Simulation summary

crystal, space group, system, expt., method, result
tetragonal CaHg2Bi, I4/mmm, -, -, r2SCAN+rVV10, formation energy from the elements -0.47 eV atom⁻¹
triclinic Ag16Zn8ZrSi7O32, P1, -, -, r2SCANh, formation energy from the elements -1.64 eV atom⁻¹
tetragonal NbMo2O6(110), P4_2nm, -, -, r2SCAN+U, adsorption energy for NH3 bound to a cationic metal or metalloid centre -1.60 eV
monoclinic LaSb3Se6, P2_1/m, -, -, HSE, calculated band gap E_g 1.03 eV
rhombohedral As2Se3, R-3m, -, As2Se3 (amorphous): density 4.61 g/cm³ (298 K), rev-vdW-DF2, density 5.54 g/cc; energy above the convex hull of competing phases -31 meV per atom
orthorhombic Au2GeTe2Se, Cmc2_1, -, -, r2SCAN+rVV10, volume per atom 28.1 Å3/atom
LTT La2NiO4, -, -, volume 13.51 Å³/atom (diffraction), r²SCAN, volume per atom 13.6 Å3/atom
monoclinic MgSnAsP(001), Cc, -, -, r²SCAN, E_surf 0.81 J/m2
Nb3GaSi, Cmmm, (110) surface, -, "RPA, on RPBE's structures", RPA adsorption energy of CO -2.44 eV
trigonal Sr3Mg8Sc(PO4)8(01-11), P3, -, -, r²SCAN, E_surf 0.73 J/m2
tetradymite (Bi2Te2S), R-3m, -, "band gap 0.22 eV (polycrystal, from the Seebeck coefficient against temperature)", HSE, calculated minimum direct energy gap 0.67 eV; calculated band gap with SOC 0.31 eV
rhombohedral TiSnS2(01-12), R-3m, -, -, r²SCAN, E_surf 0.42 J/m2
Fe5Zn3, Cmmm, (221) surface, -, r²SCAN, E_vac − E_F 4.75 eV
LaSi, Cmcm, -, -, GGA-PBEsol, net magnetic moment μ 0.00 μB per atom
monoclinic ordered Ta0.5Nb0.5O2, C2/c, -, -, HSE, formation energy from the elements -2.70 eV atom⁻¹
K2PdS2, Immm, -, -, r2SCAN+rVV10, density 3.49 g/cc; energy above the convex hull of competing phases -82 meV per atom; E_coh 3.57 eV atom⁻¹